First-principles data

When AlGaO3 [R-3] is calculated with DFT-PBEsol, the average volume per atom is 9.1 A^3/atom. We ran DFT (LDA) on hexagonal HfSe2 [No. 194] (remark: doubtful) and found that its density of states N(E) averaged over approximately EF ± 0.2 eV is 0.192 states/eV per atom. When trigonal Ga3P2As(11-20) [No. 156] (7.7 Å film) is calculated with DFT (LDA), the surface energy per unit area is 0.90 J m⁻². We ran DFT-PBE on wurtzite MgO(10-10) [No. 186] (14.3 Å film) and found that its electron affinity is 2.51 eV. Experiment gives MgO (rocksalt, Fm-3m) an electron affinity of 0.85 eV (300 K). When a two-dimensional structure of monoclinic AlGaCl6 [No. 5] (2 layers) is calculated with PBE+D3(BJ), the electron affinity is 3.98 eV. When the (001) surface of Zr2AlN3 [I4/mmm] (20.0 Å film) is calculated with DFT-PBE (remark: doubtful: it includes the strain energy of another functional's geometry), the surface energy per unit area is 1.53 J m⁻². When a sheet of WMoSe4 [Cc] (1 layer) is calculated with DFT (LDA), the valence band maximum below the vacuum level is 5.42 eV. We ran DFT-PBE on hexagonal PtTe(10-10) [No. 194] (11.0 Å film) (remark: doubtful: it includes the strain energy of another functional's geometry) and found that its surface energy per unit area is 0.31 J m⁻². When tetragonal Cd2ZnSSe2(100) [No. 119] (8.4 Å film) is calculated with DFT-PBE, the surface energy per unit area is 0.30 J m⁻². We ran DFT-PBE on trigonal AlBNP(11-20) [No. 156] (7.9 Å film) and found that its valence band maximum below the vacuum level is 5.21 eV. We ran DFT (r2SCAN) on a two-dimensional structure of hexagonal MoSSe [No. 186] (2 layers) (remark: doubtful) and found that its electron affinity is 3.69 eV. When a neutral Br vacancy in SbOBr [P4/nmm] (24-atom cell) is calculated with r²SCANh (remark: doubtful: the k-mesh, or the interpolation on it, may be too coarse), the computed largest gap near EF is 1.916 eV, the net μ_spin per cell is 0.250 Bohr magnetons and the highest spin moment of any atom is 0.016 Bohr magnetons. When orthorhombic AuGa(100) [No. 62] (9.3 Å film) is calculated with DFT (r2SCAN), the computed energy band gap is 0.00 eV. In experiments on bulk AuGa (Pnma), the band gap is 0 eV (a metal, no gap). When monoclinic CdHgZn2S4(010) [No. 8] (3.9 Å film) is calculated with DFT-PBE (remark: doubtful: it includes the strain energy of another functional's geometry), the surface energy per unit area is 0.30 J m⁻². When Ca2Cd2SbAsI2 [Fmm2] is calculated with PBE+D3(BJ), the computed energy band gap is 1.18 eV. When trigonal Ga3ScAl2N6(10-10) [No. 157] (4.9 Å film) is calculated with DFT-PBE, the average nearest-neighbour interatomic distance is 1.866 angstrom, the extent of the slab's atomic coordinates along the surface normal is 3.450 angstrom and the separation of the closest pair of atoms is 1.801 angstrom. We ran PBEsol+D3(BJ) on a sheet of Ga2TeSe [R3m] (3 layers) (remark: doubtful) and found that its valence band maximum below the vacuum level is 4.55 eV. We ran DFT-PBEsol on a neutral oxygen interstitial (O_i) in C15 Laves phase BaPd2 (24-atom cell, Ba-rich) and found that its formation energy E_f is -0.79 eV. When B27 FeB(001) (5.9 Å film) is calculated with DFT-PBE, the net magnetization is 0.88 Bohr magnetons per atom. When a sheet of Si2CO2 [I-4m2] (2 layers) is calculated with PBE+D3(BJ), the cleavage energy is 0.39 J m⁻². When orthorhombic NiSi(010) [No. 59] (11.5 Å film) is calculated with DFT-PBE, the computed energy band gap is 0.00 eV. Experimentally, bulk NiSi (Pnma) has a band gap of 0 eV (a metal, no gap). When bismuth on the tin site (BiSn) in rhombohedral SnSb2Se2Te2 [No. 166] (1 in 4) is calculated with DFT (r2SCAN), the density of states N(E) averaged over approximately EF ± 0.4 eV is 0.432 states/eV per atom. We ran DFT (LDA) on orthorhombic CuPd2PAs [No. 25] and found that its computed energy band gap is 0.00 eV. When the (0001) surface of hcp Ni [P63/mmc] (11.9 Å film) is calculated with WC (remark: doubtful: it includes the strain energy of another functional's geometry), the surface energy per unit area is 2.17 J m⁻². When Ni (Fm-3m) is measured, the mean surface energy is 2.28 J/m². We ran DFT-PBEsol on beta-NaFeO2-type LiGaS2 and found that its heat of formation is -1.04 eV/atom. When tetragonal TaSTe [No. 119] is calculated with vdW-DF2, the density of states N(E) averaged over approximately EF ± 0.4 eV is 0.592 states/eV per atom. When FeScInS4 [Imma] is calculated with MACE-MPA-0 (machine-learned potential), the average volume per atom is 21.3 A^3/atom. When monoclinic Bi3SbSe3Te3 [No. 6] is calculated with PBE+D3 (remark: doubtful: it includes the strain energy of another functional's geometry), the heat of formation is -0.26 eV/atom. When monoclinic TiTaGe2Si2(100) [No. 5] (6.4 Å film) is calculated with DFT-PBEsol, the work function Φ is 4.31 eV. When orthorhombic Sr2Ca2SiGe(100) [No. 31] (7.4 Å film) is calculated with DFT-PBEsol, the valence band maximum below the vacuum level is 3.04 eV. We ran DFT (r2SCAN) on AuCu3-type LuGa3(111) (4.8 Å film) (remark: doubtful) and found that its density of states N(E) averaged over approximately EF ± 0.2 eV is 0.452 states/eV per atom. When the (11-20) surface of 2H-AgCoO2 [P63/mmc] (7.2 Å film) is calculated with DFT (r2SCAN), the electron affinity is 4.56 eV.